Formula & Symmetry & Case & Theory & Calculated energy band gap [eV] & measured \\
\hline
brookite titanium dioxide(010) slab & Pbca & film 4.6 angstroms in thickness & HSE06 hybrid DFT & 5.01 & bulk TiO2 (brookite, Pbca): band gap 3.0 eV \\
NbP & Fdd2 & - & DFT-LDA & 0.00 & NbP (I41md): band gap 0 eV (a metal, no gap) \\